- Y$_{2}$Cu$_{4}$AlGe$_{3}$ in P-4m2: vdW-DF mean density of states in a window of roughly ±0.4 eV centred on E$_{F}$ 0.329 states/eV per atom
- ScRuNiZn in F-43m: HSE12s mean density of states in a window of roughly ±0.4 eV centred on E$_{F}$ 0.405 states/eV per atom
- Sn$_{4}$S$_{5}$SeTe$_{2}$ in Pm, As$_{S}$ (site 5 of 5), 1 in 10: r2SCAN+D3(BJ) mean density of states in a window of roughly ±0.4 eV centred on E$_{F}$ 0.198 states/eV per atom
- NbSnS$_{2}$Se$_{2}$ in P-3m1: DFT (LDA) mean density of states in a window of roughly ±0.4 eV centred on E$_{F}$ 0.320 states/eV per atom
- Mo2CoNi4Cu in P4/mmm: DFT-PBEsol mean density of states in a window of roughly ±0.4 eV centred on E$_{F}$ 1.435 states/eV per atom, spin polarization ratio near the Fermi energy 16.85 %, largest on-site spin moment 0.845 μ_B
- NbTaGe$_{2}$Sb$_{2}$ in P4mm: DFT-r2SCAN mean density of states in a window of roughly ±0.4 eV centred on E$_{F}$ 0.246 states/eV per atom
- Ca3Au8Sn3 in P-1: DFT-HSE06 mean density of states in a window of roughly ±0.4 eV centred on E$_{F}$ 0.328 states/eV per atom
- Ti$_{3}$AlN in Cmcm: BEEF-vdW mean density of states in a window of roughly ±0.4 eV centred on E$_{F}$ 0.681 states/eV per atom
- inverse trirutile WV$_{2}$O$_{6}$: DFT-r2SCAN mean density of states in a window of roughly ±0.4 eV centred on E$_{F}$ 0.367 states/eV per atom, spin polarization ratio near the Fermi energy 99.17 %, largest on-site spin moment 1.564 μ_B; vs observed: ordered moment = 0.9 μB (for V, neutron powder diffraction)
- Ta$_{2}$W$_{3}$Mo$_{3}$ in Pmm2, Nb$_{Mo}$ (next to 4 Mo, 2 Ta and 2 W), 1 in 12: vdW-DF3-opt1 mean density of states in a window of roughly ±0.4 eV centred on E$_{F}$ 0.490 states/eV per atom
- W$_{2}$Ru$_{3}$Ir$_{3}$ in Pm, Ag$_{Ir}$ (site 3 of 3), 1 in 12: OFR2 mean density of states in a window of roughly ±0.4 eV centred on E$_{F}$ 0.542 states/eV per atom
- RhCoP in P4/nmm, P$_{Co}$[0], 24-atom cell: DFT-r2SCAN mean density of states in a window of roughly ±0.4 eV centred on E$_{F}$ 0.486 states/eV per atom
- Zr$_{5}$TaC$_{2}$N$_{4}$ in P-6m2, V$_{N}$[0] (6-fold site), 48-atom cell: DFT-HSE06 mean density of states in a window of roughly ±0.4 eV centred on E$_{F}$ 0.206 states/eV per atom
- V6RuCo in Pm-3, Ni substituting for Co, 1 in 4: MS-PBEl mean density of states in a window of roughly ±0.4 eV centred on E$_{F}$ 0.872 states/eV per atom
- Sn2Pt3S2Se8 in P3m1, Br substituting for S (next to 3 Pt), 1 in 6: DFT-r2SCAN mean density of states in a window of roughly ±0.4 eV centred on E$_{F}$ 0.200 states/eV per atom
- YPt$_{3}$As in I4mm, Au$_{Pt}$ (8-fold site), 1 in 15: DFT-r2SCAN mean density of states in a window of roughly ±0.4 eV centred on E$_{F}$ 0.426 states/eV per atom
- LaGeI in P-3m1, O$_{i}$[0], 24-atom cell: rVV10 mean density of states in a window of roughly ±0.4 eV centred on E$_{F}$ 0.285 states/eV per atom
- Sc$_{2}$Ag$_{3}$ in I4/mmm: OFR2 mean density of states in a window of roughly ±0.4 eV centred on E$_{F}$ 0.663 states/eV per atom
- La$_{2}$YCo$_{9}$ in C2/m, Ir$_{Co}$ (12-fold site), 1 in 27: DFT-PBEsol mean density of states in a window of roughly ±0.4 eV centred on E$_{F}$ 1.379 states/eV per atom, spin polarization ratio near the Fermi energy -54.24 %, net spin magnetization integrated over the cell 27.94 μ_B, largest on-site spin moment 1.443 μ_B
- Al8 Cu2 Mo1 W1 in No. 149, Zn_Al defect (next to 6 Al, 3 Cu and 3 W), 1 in every 24 substituted: DFT-r2SCAN mean density of states in a window of roughly ±0.4 eV centred on E$_{F}$ 0.527 states/eV per atom
- Nb$_{13}$PtB$_{14}$ in C2: r2SCAN+SOC mean density of states in a window of roughly ±0.4 eV centred on E$_{F}$ 0.296 states/eV per atom
- TaNbC$_{2}$ in P31m, V$_{Nb}$[0] (3-fold site), 36-atom cell: r2SCAN+SOC mean density of states in a window of roughly ±0.4 eV centred on E$_{F}$ 0.349 states/eV per atom
- MoPd$_{6}$Al in P4/mmm: DFT-HSE06 mean density of states in a window of roughly ±0.4 eV centred on E$_{F}$ 0.312 states/eV per atom, spin polarization ratio near the Fermi energy 51.45 %, largest on-site spin moment 1.419 μ_B
- FeIr$_{4}$Co$_{3}$ in C2/m, Ni$_{Ir}$, 1 in 16: DFT-PBEsol (remark: doubtful: it relaxed to a cell whose proportions differ from the given one's by over 8%) mean density of states in a window of roughly ±0.4 eV centred on E$_{F}$ 1.326 states/eV per atom, spin polarization ratio near the Fermi energy 1.05 %, net spin magnetization integrated over the cell 16.52 μ_B, largest on-site spin moment 2.174 μ_B